{"compound": "tetragonal magnesium nickel palladium telluride MgNi2Pd9Te2", "space_group": "P4mm, tetragonal", "method": "DFT-PBEsol", "computed bandgap [eV]": 0.00}
{"compound": "Ba2ZnUO6", "space_group": "Fm-3m", "method": "DFT-r2SCAN", "computed bandgap [eV]": 1.95}
{"compound": "Li3LaAs2", "space_group": "P-3m1", "method": "DFT-HSE06", "computed bandgap [eV]": 0.85}
{"compound": "CaAlO2", "space_group": "Imma", "method": "DFT-r2SCAN", "computed bandgap [eV]": 0.00}
{"compound": "tetragonal barium hafnium nitride BaHfN2", "space_group": "P4/nmm, tetragonal", "method": "DFT-r2SCAN", "computed bandgap [eV]": 1.67, "measured": "band gap 2.17 eV (polycrystal, optical absorption edge)"}
{"compound": "rhombohedral CrSiTe3", "space_group": "R-3, rhombohedral", "method": "DFT-HSE06", "computed bandgap [eV]": 0.92, "measured": "band gap 0.4 eV (layered rhombohedral R-3, single crystal, 300 K, UV-visible absorption)"}
{"compound": "tetragonal lithium zinc sulfide Li2ZnS2", "space_group": "P-4m2, tetragonal", "system": "ISPIN = 1", "method": "DFT-r2SCAN", "computed bandgap [eV]": 3.18}
{"compound": "monoclinic niobium molybdenum oxide NbMoO2", "space_group": "P2_1, monoclinic", "method": "DFT-r2SCAN", "computed bandgap [eV]": 0.00}
{"compound": "cubic mercury thorium telluride HgThTe2", "space_group": "Fm-3m, cubic", "method": "HSE06 with spin-orbit coupling", "computed bandgap [eV]": 0.45}
{"compound": "cubic potassium lithium titanium sulfide KLi3TiS4", "space_group": "P-43m, cubic", "method": "HSEsol", "computed bandgap [eV]": 3.88}
{"compound": "tetragonal lithium cadmium beryllium selenide Li2Cd4BeSe6", "space_group": "I-4, tetragonal", "method": "HSEsol", "computed bandgap [eV]": 1.35}
{"compound": "BiRhRuO6", "space_group": "Cc", "method": "r2SCAN+rVV10", "computed bandgap [eV]": 0.00}